Simulation summary

When an isolated sheet of HfSSe [P3m1, no. 156] (5-layer slab) is calculated with PBE+D3(BJ), the ionization energy is 5.7 eV.
When a MgZnO2(010) slab [Pmc21, no. 26] (17.0 Å thick) is calculated with GGA-PBE, the ionization energy is 6.3 eV.
When a rhombohedral BiAlO3(11-20) slab (10.8 Å thick) is calculated with GGA-PBE, the ionization energy is 5.7 eV.
We ran DFT-LDA on a Pb2SnSeTe2(10-10) slab [P-3m1, no. 164] (15.7 Å thick) and found that its ionization energy is 4.5 eV.
When a Ba2LaSbO6(010) slab [C2/m, no. 12] (9.1 Å thick) is calculated with rev-vdW-DF2, the ionization energy is 5.3 eV.
When an isolated sheet of rhombohedral bismuth selenide (thickness 1 layer) is calculated with DFT-LDA, the ionization energy is 6.0 eV.
We ran rev-vdW-DF2 on an isolated sheet of tin dioxide [P63mc, no. 186] (thickness 1 layer) and found that its ionization energy is 8.6 eV. As measured, SnO2 (rutile, P42/mnm) has an ionisation energy of 8.5 eV.
We ran r²SCAN on an In2GaAsSb2(010) slab [Imm2, no. 44] (19.9 Å thick) and found that its ionization energy is 4.6 eV.